First-principles data

| Crystal | Symmetry | System | Theory | Remark | Result | lab value |
|---|---|---|---|---|---|---|
| zinc blende TiC | - | - | DFT-HSE06 | - | calculated band gap 1.10 eV | - |
| PbSnSSe | R3m | (11-20) surface, 8.5 Å film | DFT-PBE | - | ionization potential 4.53 eV | - |
| TiVCN | R3m | substitutional Hf impurity at the Ti site, on 1 of 7 sublattice sites | PET-OMat-S (machine-learned potential) | - | substitution energy 0.14 eV | - |
| Zr5Te4 | I4/m | (110) surface, 15.2 Å film | DFT-PBEsol | - | surface energy 0.59 J/m² | - |
| FeB-type HfSi | Pnma | (100) slab, 13.7 Å thick | DFT-PBEsol | - | density of states within about 0.2 eV of the Fermi level 0.508 states/eV per atom | - |
| ordered In0.8Ga0.2Sb | I-4m2 | (100) slab, 9.3 Å thick | DFT-r2SCAN | - | ionization potential 4.74 eV | - |
| SiC | R-3m | (11-20) surface, 9.2 Å film | PET-OMAD-S (machine-learned potential) | - | surface energy 2.57 J/m² | SiC (hexagonal, P63mc): mean surface energy = 3 J/m² |
| Ga4InAlSe6 | - | free-standing 2D crystal | PBE+D3 | doubtful: it includes the strain energy of another functional's geometry | formation energy -0.55 eV per atom | - |
| In4Au | C2/m | (100) slab, 6.1 Å thick | DFT-PBEsol | - | mean distance to the nearest neighbour 2.821 Å; distance between the film's outermost nuclei 4.851 Å; shortest distance between two atoms 2.726 Å | - |
| ordered Ta0.5Nb0.5Se4 | P422 | (100) slab, 18.0 Å thick | DFT (LDA) | - | work function 5.51 eV | - |
| Ti2NbN3 | Immm | - | DFT-PBE | - | lattice constant a 3.037 Å; lattice constant b 4.312 Å; lattice constant c 9.169 Å; density 6.379 g/cm³; mean distance to the nearest neighbour 2.128 Å; shortest distance between two atoms 2.117 Å | - |
| LiGeTaO5 | C2/c | Bi substituting for Ge, 1 in 4 | DFT-PBEsol | doubtful | substitution energy 3.57 eV | - |
| AlInS3 | Cm | free-standing 2D crystal, 3-layer-thick film | r²SCAN+D3(BJ) | - | calculated smallest direct gap 1.950 eV | - |
| ordered Sc0.5Al0.5N | Cm | substitutional Si impurity at the Al site (site 1 of 2), on 1 of 9 sublattice sites | DFT-PBE | - | substitution energy 1.02 eV | - |
| ordered Sn0.2Si0.3Ge0.5 | Cm | neutral Sn vacancy (site 1 of 2), calculated in a cell of 30 atoms | DFT-PBEsol | - | mean outward shift of the defect site's first shell of neighbours -0.684 Å; largest shift of a host atom 2.131 Å | - |
| C14 Mg2Sr | - | - | PBEsol+D3(BJ) | doubtful: it includes the strain energy of another functional's geometry | formation energy -0.10 eV per atom | formation enthalpy = -0.0738 eV per atom |